Simulation summary

Crystal	Space group	System	Functional	Remark	Result	measured
monoclinic PbB<sub>2</sub>Se<sub>3</sub>S	C2, no. 5	-	GGA-PBEsol	-	directional harmonic mean hole mass ⟨1/m<sub>h</sub>*⟩⁻¹ 0.420 mₑ; shear modulus (VRH average) 24.28 GPa; VRH-averaged elastic modulus E 62.06 GPa; maximum phonon frequency at Γ (simulation cell) 727.4 cm^-1; formation energy referenced to the I422 phases of PbB<sub>2</sub>Se<sub>4</sub> and PbB<sub>2</sub>S<sub>4</sub> 2.987 meV per atom; VRH Poisson's ratio 0.278	-
monoclinic Cd<sub>5</sub>ZnS<sub>4</sub>Se<sub>2</sub>	Cm, no. 8	-	optB88-vdW	-	theoretical bandgap energy 0.82 eV	-
rhombohedral Ba<sub>2</sub>CuZn intermetallic	R3m, no. 160	at 4.5 GPa	r²SCAN	-	near-Fermi-level density of states (DOS, window half-width ≈ 0.2 eV) 0.775 states/eV per atom; mean carrier speed at the Fermi energy 3.701 10⁵ m/s	-
trigonal Hf<sub>2</sub>N<sub>2</sub>S	P-3m1, no. 164	at 4 GPa	r²SCAN	-	volume 13.8 Å3/atom	-
Ga4BP5	I-4m2	-	HSE	-	theoretical lowest direct band-gap energy E<sub>dir</sub> 1.427 eV	-
rhombohedral Y<sub>2</sub>GeS	R-3m, no. 166	-	GGA-PBEsol	-	elastic Debye temperature θ<sub>D</sub> 336.8 K	-
tetragonal HfZrZnIn intermetallic	P4mm, no. 99	on the lattice of HfTiZnIn	PET-OMAD-S (machine-learned potential)	without LO-TO splitting	maximum zone-center phonon frequency (no LO-TO splitting) 236 cm^-1	-
inverse perovskite PbBa<sub>3</sub>O	-	-	r²SCAN	-	volume 33.0 Å3/atom	volume = 32.54 Å³/atom (diffraction)
rhombohedral Ga<sub>3</sub>B<sub>2</sub>As<sub>5</sub>	R3m, no. 160	-	SCAN	doubtful: it includes the strain energy of another functional's geometry	formation energy -0.07 eV atom⁻¹	-
ScZrW4	F-43m	-2.25% biaxial strain in the (111) plane	r²SCAN	-	lattice parameter a 7.553 Å; theoretical density 13.45 g/cc; mean nearest-neighbour distance 2.794 Å; minimum distance from W to its nearest neighbors 2.627 Å; maximum first-shell W–neighbour separation r<sub>max</sub> 2.714 Å; (111) out-of-plane strain 2.004 %	-
orthorhombic lanthanum scandate	Pnma, no. 62	-0.8% biaxial strain in the (001) plane	HSE	-	theoretical lowest direct band-gap energy E<sub>dir</sub> 5.837 eV; strain energy 1.505 meV per atom; half-trace of the in-plane stress tensor (compression negative) -2.293 GPa	unstrained LaScO3 (Pnma): band gap = 6.0 eV (onset of optical conductivity)
tetragonal HfK<sub>2</sub>Cl<sub>4</sub>Br<sub>2</sub>	I4/m, no. 87	-	TM	-	theoretical lowest direct band-gap energy E<sub>dir</sub> 3.850 eV	-
tetragonal Co<sub>2</sub>PdPt<sub>5</sub> intermetallic	I4/mmm, no. 139	-	r²SCAN	-	lattice parameter a 5.465 Å; cell length c 7.736 Å; theoretical density 17.24 g/cc; mean nearest-neighbour distance 2.733 Å; minimum distance from Pt to its nearest neighbors 2.733 Å; maximum first-shell Pt–neighbour separation r<sub>max</sub> 2.734 Å	-
LiFe2Si	Fm-3m	-	WC	-	formation energy -0.17 eV atom⁻¹	-
cubic MgZrIrIn intermetallic	F-43m, no. 216	-	HSE	without LO-TO splitting	maximum zone-center phonon frequency (no LO-TO splitting) 298 cm^-1	-
tetragonal ordered Mg<sub>0.25</sub>Zn<sub>0.75</sub>O	I-42m, no. 121	+1% uniaxial strain along [100], other dimensions held	GW (G0W0@HSE06)	-	theoretical bandgap energy 3.76 eV	Mg0.25Zn0.75O (alloy, P63mc): band gap = 3.83 eV (film, optical absorption)
tetragonal V<sub>2</sub>Pt<sub>3</sub>Zn intermetallic	P4/mmm, no. 123	-	GGA-PBEsol	-	formation energy -0.59 eV atom⁻¹	-
trigonal ordered Sn<sub>0.5</sub>Ge<sub>1.5</sub>C	P3m1, no. 156	+1.6% biaxial strain in the (0001) plane	r²SCAN	-	near-Fermi-level density of states (DOS, window half-width ≈ 0.2 eV) 0.106 states/eV per atom; strain energy 6.106 meV per atom; half-trace of the in-plane stress tensor (compression negative) 3.588 GPa	-
KCd2InTe3Se	Cm	-	r²SCAN	-	volume 35.5 Å3/atom	-
rhombohedral zinc nickel silicide Zn<sub>2</sub>Ni<sub>3</sub>Si	R-3m, no. 166	-	r²SCAN	-	theoretical density 7.756 g/cc; mean nearest-neighbour distance 2.356 Å; lattice parameter a 4.854 Å; cell length c 10.54 Å; average Zn-site bond length (16 nearest neighbors) 2.772 Å	-
monoclinic Al<sub>3</sub>GaAsP<sub>2</sub>Sb	Cm, no. 8	-	optPBE-vdW	-	directional harmonic mean hole mass ⟨1/m<sub>h</sub>*⟩⁻¹ 0.217 mₑ; maximum phonon frequency at Γ (simulation cell) 387.6 cm^-1; formation energy referenced to the R3m phases of GaAl<sub>3</sub>P<sub>3</sub>Sb and GaAl<sub>3</sub>As<sub>3</sub>Sb 3.362 meV per atom	-
Sn2PbSi5	Cm	-	HSE	-	theoretical lowest direct band-gap energy E<sub>dir</sub> 0.478 eV	-
monoclinic AlNaSeS	C2, no. 5	-	MS2	-	directional harmonic mean hole mass ⟨1/m<sub>h</sub>*⟩⁻¹ 1.673 mₑ	-
InAl3Ga3P4Sb3	Cm	+1.5% biaxial strain in the (001) plane	HSE	-	volume 24.9 Å3/atom	-